PBEsol run on chalcopyrite silver gallium disulfide (#122) finished: volume = 20.9 Å³ per atom [experiment: volume = 21.15 Å³/atom (diffraction)]
r²SCAN+rVV10 run on wurtzite BP (P63mc), at 3 GPa finished: volume = 11.4 Å³ per atom [experiment: BP (F-43m) at ambient pressure: volume = 11.77 Å³/atom (diffraction)]
PBEsol run on AlBP2 (#156) finished: volume = 15.8 Å³ per atom
PBEsol run on MgCu2-type SrAl2 finished: volume = 23.0 Å³ per atom
LDA run on δ-Al3Ni2 (P-3m1) finished: volume = 13.0 Å³ per atom
PBEsol run on Cu3Ni (P-6m2) finished: volume = 11.1 Å³ per atom
PET-MAD-S 1.6 (machine-learned potential) run on lithium zinc nitride (LiZnN) (#216), at 5 GPa finished: volume = 9.3 Å³ per atom [experiment: LiZnN (F-43m) at ambient pressure: volume = 9.67 Å³/atom (diffraction)]
LAK run on CuAu-ordered InGaP2 (P-4m2) finished: volume = 23.8 Å³ per atom
PBEsol run on HfCo2Si2 (#139) finished: volume = 13.0 Å³ per atom
LDA run on α′-Ag3In (Pm-3m) finished: volume = 17.0 Å³ per atom [experiment: volume = 17.79 Å³/atom (diffraction)]
PET-OMAD-S+D3(BJ) (machine-learned potential) run on zinc-blende BeS (F-43m), at 3 GPa finished: volume = 13.4 Å³ per atom
EAM (force field) run on D022 TiAl3 (I4/mmm), +2% uniaxial strain along [110] (remark: doubtful: it relaxed to a cell whose proportions differ from the given one's by over 8%) finished: volume = 16.8 Å³ per atom
PBEsol run on CsBr2F (#123), biaxial ε∥ = +2%, (001) plane finished: volume = 33.6 Å³ per atom
PBEsol run on B2 TiOs (#221) finished: volume = 14.3 Å³ per atom [experiment: volume = 14.47 Å³/atom (diffraction)]
PBE run on rhombohedral yttrium oxide fluoride finished: volume = 13.5 Å³ per atom [experiment: volume = 13.10 Å³/atom (diffraction)]
PBEsol run on wurtzite AlN (P63mc), +1% biaxial strain in the (0001) plane finished: volume = 10.6 Å³ per atom [experiment: unstrained AlN (P63mc): volume = 10.43 Å³/atom (diffraction)]
PBE+D3(BJ) run on hexagonal cadmium(II) selenide, biaxial ε∥ = -3%, (0001) plane finished: volume = 27.9 Å³ per atom [experiment: unstrained CdSe (P63mc): volume = 28.05 Å³/atom (diffraction)]
GFN1-xTB (tight binding) run on ordered In0.5Ga0.5N (#160), under uniaxial strain of +3.6% in the [0001] direction finished: volume = 15.2 Å³ per atom
PET-OMAD-S (machine-learned potential) run on TaNb3 (Fm-3m) finished: volume = 17.6 Å³ per atom
PET-OMAD-S+D3(BJ) (machine-learned potential) run on zinc telluride (ZnTe) (#216) finished: volume = 27.0 Å³ per atom [experiment: volume = 28.22 Å³/atom (diffraction)]
PBE run on TiTaRu2 (#187) finished: volume = 15.6 Å³ per atom
PBEsol run on L12 LuAl3 finished: volume = 17.8 Å³ per atom
PBEsol run on MgZn2O3 (#156), under uniaxial strain of +1.5% in the [0001] direction finished: volume = 11.9 Å³ per atom
PBEsol run on AlPb (#123) finished: volume = 24.1 Å³ per atom